Calculated properties

| compound | space group | system | functional | remark | result | experiment |
|---|---|---|---|---|---|---|
| Nb2O5 | C2/m | +3% uniaxial strain along [001] | GGA-PBEsol | - | volume 18 Å³/atom | unstrained Nb2O5 (C2/m): volume = 14.64 Å³/atom (diffraction) |
| Ti2WAl3 | P2/m, No. 10 | - | HSE | - | volume 16 Å³/atom | - |
| Cu2HgSnSTe3 | Cm, No. 8 | pressure: 1.5 GPa | HSEsol | - | volume 26 Å³/atom | - |
| HgBe3STe3 | Amm2 | - | HSE | - | volume 23 Å³/atom | - |
| CaPbF6 | R-3, No. 148 | - | DFT-LDA | - | calculated direct gap E_g,dir 3.697 eV | - |
| TiNiIn | P63/mmc, No. 194 | constrained to the TiPtIn lattice | HSE | - | magnetization M 0.0 μB/atom | - |
| BaNiSnSb | Cmcm, No. 63 | - | r²SCAN | - | volume 26 Å³/atom | - |
| Sn4CGe3 | P-4m2, No. 115 | - | GGA-PBEsol | without LO-TO splitting | highest phonon wavenumber at q = 0 (without LO–TO splitting) 419 cm^-1 | - |
| LiSb3O4Cl2 | Amm2 | +1% biaxial strain in the (100) plane | HSE | - | calculated direct gap E_g,dir 3.461 eV; ΔE vs. the undeformed cell 1.296 meV per atom; half-trace of the in-plane stress tensor (compression negative) 1.219 GPa | - |
| InAu2ZnGa | P3m1, No. 156 | - | RPA@r²SCAN | doubtful: it includes the strain energy of another functional's geometry | ΔE_f -0.1 eV atom⁻¹ | - |
| NbVW | P-3m1, No. 164 | - | BEEF-vdW | - | volume 16 Å³/atom | - |
| SrTaF7 | P21/m, No. 11 | - | GGA-PBEsol | - | volume 13 Å³/atom | - |